Calculated properties

## Pt3Mo [No. 123]
DFT (PBEsol) results
lattice constant a: 2.735 Å
cell parameter along the c axis: 7.991 Å
crystallographic density Dx: 18.93 g/cc
avg. NN distance rNN: 2.727 Å
observed: a = 3.897, c = 3.936 Å

## CdMg2Se3 [No. 9]
DFT (PBEsol) results
lattice constant a: 7.326 Å
b lattice parameter: 12.69 Å
cell parameter along the c axis: 7.337 Å
crystallographic density Dx: 4.114 g/cc
avg. NN distance rNN: 2.579 Å
cell angle beta (conventional cell): 109.6 °

## SbNO [No. 9], (001) plane strained biaxially by +0.5%
DFT (r2SCAN) results
lattice constant a: 7.880 Å
b lattice parameter: 7.880 Å
cell parameter along the c axis: 5.292 Å
crystallographic density Dx: 4.132 g/cc
avg. NN distance rNN: 1.931 Å
minimum distance from Sb to its nearest neighbors: 1.926 Å

## HgAlTlSnBr4 [Cm]
DFT (r2SCAN) results
lattice constant a: 13.49 Å
b lattice parameter: 4.399 Å
cell parameter along the c axis: 9.663 Å
crystallographic density Dx: 5.567 g/cc
avg. NN distance rNN: 2.892 Å
cell angle beta (conventional cell): 115.2 °

## AuAgPt2 [No. 10], (001) plane strained biaxially by -1%
DFT (r2SCAN) results
lattice constant a: 4.813 Å
b lattice parameter: 2.774 Å
cell parameter along the c axis: 5.041 Å
crystallographic density Dx: 18.05 g/cc
avg. NN distance rNN: 2.774 Å
minimum distance from Ag to its nearest neighbors: 2.774 Å

## CaPtSiGe2 [I4mm], -1.2% biaxial strain in the (110) plane
DFT (r2SCAN) results
lattice constant a: 4.385 Å
cell parameter along the c axis: 9.794 Å
crystallographic density Dx: 7.208 g/cc
avg. NN distance rNN: 2.571 Å
minimum distance from Pt to its nearest neighbors: 2.318 Å
maximum distance from Pt to its first-shell neighbors: 2.499 Å

## D022 Al3Nb [No. 139]
DFT (r2SCAN) results
lattice constant a: 3.834 Å
cell parameter along the c axis: 8.578 Å
crystallographic density Dx: 4.579 g/cc
avg. NN distance rNN: 2.711 Å
observed: a = 3.841, c = 8.609 Å (D0_22); Al3Nb (DO22, I4/mmm): density = 4.5 g/cm³ (approximate)

## Be2Zn2TeSe3 [Pm]
DFT (r2SCAN) results
lattice constant a: 6.447 Å
b lattice parameter: 3.882 Å
cell parameter along the c axis: 6.785 Å
crystallographic density Dx: 5.019 g/cc
avg. NN distance rNN: 2.337 Å
cell angle beta (conventional cell): 90.42 °

## Ru5MoSi4 [No. 123]
DFT (r2SCAN) results
lattice constant a: 2.885 Å
cell parameter along the c axis: 15.36 Å
crystallographic density Dx: 9.273 g/cc
avg. NN distance rNN: 2.501 Å

## hexagonal CdTe, (11-20) plane strained biaxially by +3%
hybrid DFT (HSE06) results
lattice constant a: 4.713 Å
cell parameter along the c axis: 7.826 Å
crystallographic density Dx: 5.451 g/cc
avg. NN distance rNN: 2.862 Å
minimum distance from Cd to its nearest neighbors: 2.862 Å
maximum distance from Cd to its first-shell neighbors: 2.897 Å
observed: unstrained CdTe (P63mc): a = 4.57, c = 7.47 Å; unstrained CdTe (wurtzite, P63mc): density = 5.9 g/cm³ (300 K)

## Bi2CuRuO6 [No. 146], at a pressure of 6 GPa
DFT (PBEsol) results
remark: not the ground state
lattice constant a: 5.590 Å
cell parameter along the c axis: 12.99 Å
crystallographic density Dx: 9.616 g/cc
avg. NN distance rNN: 2.048 Å
minimum distance from Ru to its nearest neighbors: 1.957 Å
maximum distance from Ru to its first-shell neighbors: 1.983 Å

## Sn2Ge3S2Se3 [R3m], -1.5% uniaxial strain along [0001]
DFT (r2SCAN) results
lattice constant a: 3.964 Å
cell parameter along the c axis: 53.68 Å
crystallographic density Dx: 5.158 g/cc
avg. NN distance rNN: 2.666 Å
minimum distance from Sn to its nearest neighbors: 2.688 Å
maximum distance from Sn to its first-shell neighbors: 3.344 Å

## BSi2As [I-42d], -0.75% biaxial strain in the (001) plane
hybrid DFT (HSE06) results
lattice constant a: 5.038 Å
cell parameter along the c axis: 10.08 Å
crystallographic density Dx: 3.685 g/cc
avg. NN distance rNN: 2.106 Å
minimum distance from As to its nearest neighbors: 2.378 Å
maximum distance from As to its first-shell neighbors: 2.378 Å

## SnCdAg2Te4 [No. 121]
DFT (r2SCAN) results
lattice constant a: 6.458 Å
cell parameter along the c axis: 13.03 Å
crystallographic density Dx: 5.850 g/cc
avg. NN distance rNN: 2.792 Å

## MoIr5 [Cmmm], at 4 GPa
DFT (r2SCAN) results
lattice constant a: 3.845 Å
b lattice parameter: 11.49 Å
cell parameter along the c axis: 3.860 Å
crystallographic density Dx: 20.58 g/cc
avg. NN distance rNN: 2.681 Å
minimum distance from Ir to its nearest neighbors: 2.666 Å

## K3RbGe2As4 [Cm]
hybrid DFT (HSE06) results
lattice constant a: 15.29 Å
b lattice parameter: 6.602 Å
cell parameter along the c axis: 7.151 Å
crystallographic density Dx: 3.365 g/cc
avg. NN distance rNN: 2.862 Å
cell angle beta (conventional cell): 117.7 °